Compound & Space group & Case & Method & Volume [Å³/atom] & lab value \\
\hline
lutetium orthoniobate & P2$_{1}$ & - & MACE-MPA-0 (machine-learned potential) & 12 & - \\
Co3NiSi4 & P21 & +1.5% biaxial strain in the (100) plane & GGA-PBE & 11 & - \\
hcp titanium & - & +2.4% biaxial strain in the (0001) plane & PW91 & 18 & unstrained Ti (P63/mmc): volume = 17.66 Å³/atom (diffraction) \\
ordered Hf$_{0.25}$Zr$_{0.75}$N & Pm$\bar{3}$m & - & WC & 12 & - \\
Zn4SSeTe2 & P3m1 & - & r²SCAN & 25 & - \\
MgZn$_{5}$O$_{6}$ & P3m1 & -2% uniaxial strain along [1-100] & GGA-PBEsol & 12 & - \\
In$_{8}$TeS$_{3}$Se$_{4}$ & P3m1 & -2% uniaxial strain along [1-100] & SevenNet-0+D3(BJ) (machine-learned potential) & 29 & - \\
In$_{2}$AlGaSbAs$_{3}$ & R3m & - & GGA-PBE & 28 & - \\
ReRu$_{3}$ & P6$_{3}$/mmc & - & GGA-PBEsol & 14 & - \\
SnSi$_{2}$Ge$_{3}$ & P3m1 & +0.8% uniaxial strain along [1-100] & GFN1-xTB (tight binding) & 25 & - \\
SiC3O8 & P3m1 & - & GGA-PBE & 16 & - \\
TaVN$_{2}$ & Amm2 & +1.6% biaxial strain in the (001) plane & r²SCAN & 10 & - \\